First-principles data

r²SCAN+rVV10 run on CrCuTe4 (space group P2/m), biaxially strained by -3% in the (100) plane finished: net magnetic moment μ = 0.45 μB/atom
TM run on LiNi3 (space group Pm-3m) finished: net magnetic moment μ = 0.39 μB/atom
GGA-PBEsol run on VZrPtS6 (space group P3m1), constrained to the HfZrPtS6 lattice finished: net magnetic moment μ = 0.12 μB/atom
GGA-PBEsol run on Mn2SiSe4 (space group Cmmm) finished: net magnetic moment μ = 0.00 μB/atom
BEEF-vdW run on NiRhCo8 (space group P4/m) finished: net magnetic moment μ = 1.51 μB/atom
DFT-LDA run on Co3Si (space group Fm-3m) finished: net magnetic moment μ = 0.86 μB/atom
PBEsol+SOC run on Fe3Co4Ge (space group P4/mmm), at 8 GPa finished: net magnetic moment μ = 1.78 μB/atom
r²SCAN run on Sm2SbO2 (space group I4/mmm) finished: net magnetic moment μ = 2.04 μB/atom
MS-B86bl run on Ca2ZrMnO6 (space group Fm-3m), constrained to the Sr2ZrMnO6 lattice finished: net magnetic moment μ = 0.30 μB/atom
r²SCAN run on Ti2Ge2O7 (space group C2/m), on the lattice of Ti2Si2O7 (remark: doubtful: it relaxed to a cell whose proportions differ from the given one's by over 8%) finished: net magnetic moment μ = 0.18 μB/atom
DFT-LDA run on RbCrS2 (space group R3m), -2% biaxial strain in the (10-10) plane finished: net magnetic moment μ = 0.75 μB/atom
GGA-PBEsol run on nickel cyanamide (space group P-6m2), at 8 GPa finished: net magnetic moment μ = 0.00 μB/atom
HSEsol run on ZrTiRu2N4 (space group Pmmm) finished: net magnetic moment μ = 0.06 μB/atom
GGA-PBEsol run on Fe5Ni (space group P4/mmm), [001] axis strained by +3%, remaining dimensions unchanged (remark: not the ground state) finished: net magnetic moment μ = 2.07 μB/atom
HSE06+D3(BJ) run on WTiS3Te (space group P3m1) finished: net magnetic moment μ = 0.02 μB/atom
optB88-vdW run on NbCo5 (space group P-62m), constrained to the MnCo5 lattice finished: net magnetic moment μ = 0.51 μB/atom
optB88-vdW run on AlB2-type manganese diboride (space group P6/mmm), applied [0001]–[11-20] shear of +2.25% finished: net magnetic moment μ = 0.00 μB/atom [measured: unstrained MnB2 (P6/mmm): saturation moment per atom = 0.19 μB (per Mn atom, corrected for Mn3B4 impurity)]
rMS-RPBEl run on NiAu (space group P4/nmm) finished: net magnetic moment μ = 0.34 μB/atom
HISS run on MnFeB2 (space group Amm2), +3% biaxial strain in the (001) plane finished: net magnetic moment μ = 1.42 μB/atom [measured: unstrained MnFeB2 (alloy, Pnma): saturation moment per atom = 0.6816 μB (magnetometry)]
r²SCAN run on manganese tetrathiomolybdate (space group P2/m) finished: net magnetic moment μ = 0.77 μB/atom
HSE run on hexagonal tricobalt nitride finished: net magnetic moment μ = 1.51 μB/atom
r²SCAN run on Ca2MgCo2 (space group Immm), constrained to the Ca2MgRh2 lattice finished: net magnetic moment μ = 0.52 μB/atom
HSE run on Co4Ni2Pt3 (space group C2/m) finished: net magnetic moment μ = 1.20 μB/atom
SCAN run on iron monosilicide (space group P6_3/mmc) finished: net magnetic moment μ = 1.03 μB/atom [measured: FeSi (phase not stated): saturation moment per atom = 0.1 μB (5 K, disordered alloy, per Fe atom, magnetisation measurements)]
GGA-PBEsol run on ZrMn2O6 (space group P-31m), on the lattice of TiMn2O6 finished: net magnetic moment μ = 0.67 μB/atom
HSE run on Ba3FeBi2O9 (space group P-3m1), at 1.5 GPa finished: net magnetic moment μ = 0.31 μB/atom
HSE run on Zr2Ta2CoIrSi4 (space group C222) finished: net magnetic moment μ = 0.32 μB/atom
TPSS run on HfCrC (space group P3m1) finished: net magnetic moment μ = 0.59 μB/atom
HSE run on MnGe2SeTe2 (space group P3m1) (remark: not the ground state) finished: net magnetic moment μ = 0.83 μB/atom
CAM-B3LYP run on LaFeF6 (space group Fm-3m), biaxially strained by +1.6% in the (110) plane finished: net magnetic moment μ = 0.62 μB/atom
PBEsol+SOC run on Ba2OsInO6 (space group Fm-3m) (remark: not the ground state) finished: net magnetic moment μ = 0.27 μB/atom
vdW-DF-cx run on Ba2IrZnO6 (space group Fm-3m), +2% biaxial strain parallel to (001), zero out-of-plane strain (remark: not the ground state) finished: net magnetic moment μ = 0.27 μB/atom